First-principles data

Calculations on R-Nb2O5 (C2/m, No. 12) with HSE yield a calculated min. direct gap of 4.54 eV, a density ρ of 4.53 g/cm³ and a decomposition energy (negative if stable) of -74 meV per atom. As measured, Nb2O5 (orthorhombic T-phase, Pbam) has a band gap of 3.42 eV (powder, UV-vis spectroscopy). As measured, Nb2O5 (phase not stated) has a density of 4.47 g/cm³.

With HSE, we obtain for IrPSe (Pmn21) a calculated min. direct gap of 2.18 eV.

Calculations on Li2YScO4 (P4122) with HSE yield a calculated min. direct gap of 6.04 eV.

With HSE, we obtain for Rb3K2Au4Cl (R-3m) a calculated min. direct gap of 2.49 eV.

Calculations on β-quartz SiO2 with HSE yield a calculated min. direct gap of 7.70 eV. As measured, SiO2 (P42/mnm) has an optical gap of 8.75 eV (single crystal, 290 K, optical absorption threshold).

With HSE, we obtain for K2Hg3Te4 (Ibam, No. 72) a calculated min. direct gap of 1.91 eV.

Calculations on Hg2BF4 (P-3m1) with HSE yield a calculated min. direct gap of 0.42 eV.

With HSE, we obtain for AgPbF8 (P-1, No. 2) a calculated min. direct gap of 2.42 eV and a density ρ of 4.67 g/cm³.

With HSE, we obtain for KAgO2 (Pmmm) a calculated min. direct gap of 2.75 eV.

Calculations on SOCl2 (P21/c, No. 14) with HSE yield a calculated min. direct gap of 4.88 eV.

With HSEsol, we obtain for ZrIBr2 (Amm2, No. 38) a calculated min. direct gap of 1.07 eV, a density ρ of 4.34 g/cm³ and a decomposition energy (negative if stable) of 4 meV per atom.

Calculations on Rb2RuTaO6 (Imm2) with r2SCAN+rVV10 yield a calculated min. direct gap of 1.14 eV.

With HSE, we obtain for CuZn2AlSe4 (I-42m, No. 121) a calculated min. direct gap of 2.19 eV, a density ρ of 4.95 g/cm³ and a decomposition energy (negative if stable) of 1 meV per atom.

With HSE, we obtain for Au3I5 (I4/m, No. 87) a calculated min. direct gap of 0.24 eV.

Calculations on BaBiF5 (P4/nmm, No. 129) with HSE yield a calculated min. direct gap of 6.61 eV.

Calculations on gamma-Ag2WO4 (Fd-3m) with HSE yield a calculated min. direct gap of 3.36 eV, a density ρ of 7.32 g/cm³ and a decomposition energy (negative if stable) of 8 meV per atom. In experiments on it, the band gap is 3.21 eV (powder, diffuse reflectance). In experiments on Ag2WO4 (high-temperature, Pnn2), the density is 7.88 g/cm³.

Calculations on MnCrO(AsO4) (C2/c) with r²SCAN yield a calculated min. direct gap of 1.50 eV.

Calculations on Na3Fe2(PO4)3 (C2/c, No. 15) with r2SCAN+U yield a calculated min. direct gap of 2.79 eV.

With r2SCAN+rVV10, we obtain for Cs3FeBr5 (I4/mcm) a calculated min. direct gap of 0.69 eV.

Calculations on Sr2LuTaO6 (R-3, No. 148) with HSE yield a calculated min. direct gap of 5.43 eV.

With HSE, we obtain for KLiPt (P63/mmc) a calculated min. direct gap of 1.09 eV.

With HSE, we obtain for LiBPO4F (Cc, No. 9) a calculated min. direct gap of 8.37 eV.

With HSE, we obtain for L-SbOF a calculated min. direct gap of 4.54 eV.

Calculations on LiMg2PS (P3m1, No. 156) with r²SCAN yield a calculated min. direct gap of 3.01 eV.